W2RuAl5 (space group P4/mmm)
functional: PBE
DOS near E_F (about ±0.2 eV): 0.555 states/eV per atom

hexagonal LaCl3 (space group P63/m)
functional: PET-OMat-S (machine-learned potential)
atomic volume: 27.3 Å^3/atom

L21 NbRu2Al
functional: r2SCAN
atomic volume: 14.7 Å^3/atom
lab value: volume = 14.43 Å³/atom (diffraction)

wurtzite ZnO, external pressure of 6 GPa
functional: PBE+D3(BJ)
calculated E_g: 0.86 eV
lab value: ZnO (P63mc) at ambient pressure: band gap = 3.35 eV (300 K)

ordered Sc0.5Ga0.5N (space group R-3m), biaxially strained by +0.5% in the (0001) plane
functional: PBE
strain energy E_s: 0.786 meV per atom
avg. in-plane stress (+ = tension): 2.353 GPa

BaFBr (space group P4/nmm), keeping the BaFCl lattice
functional: r2SCAN
conduction-band effective mass: 0.49 m_0

ordered NaI0.75Br0.25 (space group Pm-3m)
functional: TPSS
atomic volume: 33.1 Å^3/atom

tetragonal CsHF2
functional: r2SCAN
hole effective mass (harmonic mean over directions): 2.745 m_0

Ti2CuAl (space group P3m1)
functional: r2SCAN
DOS near E_F (about ±0.2 eV): 0.527 states/eV per atom
average Fermi velocity: 2.910 10⁵ m/s
unscreened plasma energy averaged over polarisation directions: 2.907 eV
intraband plasma frequency ω_p (E ∥ ab): 3.397 eV
free-carrier plasma energy in the c direction: 1.506 eV
directionally averaged resistivity–mean free path product: 18.25 10⁻¹⁶ Ω m²

AlB2-type YB2, biaxially strained by -0.75% in the (10-10) plane
functional: PBEsol
atomic volume: 11.7 Å^3/atom
lab value: unstrained YB2 (P6/mmm): volume = 11.98 Å³/atom (diffraction)

ordered Ga0.5Al0.5P (space group P-4m2)
functional: PBE
remark: without LO-TO splitting
highest phonon wavenumber at q = 0 (without LO–TO splitting): 424 cm-1

WP (space group I41md)
functional: MS2
DOS near E_F (about ±0.2 eV): 0.518 states/eV per atom
average Fermi velocity: 4.897 10⁵ m/s

TaWMoC2 (space group R3m)
functional: r2SCAN
DOS near E_F (about ±0.2 eV): 0.501 states/eV per atom
unscreened plasma energy averaged over polarisation directions: 4.222 eV
intraband plasma frequency ω_p (E ∥ ab): 4.431 eV
free-carrier plasma energy in the c direction: 3.769 eV
directionally averaged resistivity–mean free path product: 11.90 10⁻¹⁶ Ω m²
basal-plane ρλ: 10.95 10⁻¹⁶ Ω m²

alpha-MoB2
functional: PET-MAD-S 1.6 (machine-learned potential)
elastic constant C44: 144.3 GPa
Hill-averaged Poisson ratio: 0.233
aggregate compressional wave velocity V_P: 7.415 km/s
shear sound speed (polycrystalline): 4.377 km/s
elastic-constant Debye temperature T_D: 700.4 K
lab value: MoB2 (phase not stated): Debye temperature = 534 K (calorimetric, low-temperature heat capacity)

w-AlN, -2.25% equibiaxial strain in (0001), other strain components zero
functional: r2SCAN
hole effective mass (harmonic mean over directions): 0.797 m_0

Sr6SnPbO2 (space group Fm-3m)
functional: PBEsol+D3(BJ)
calculated E_g: 0.00 eV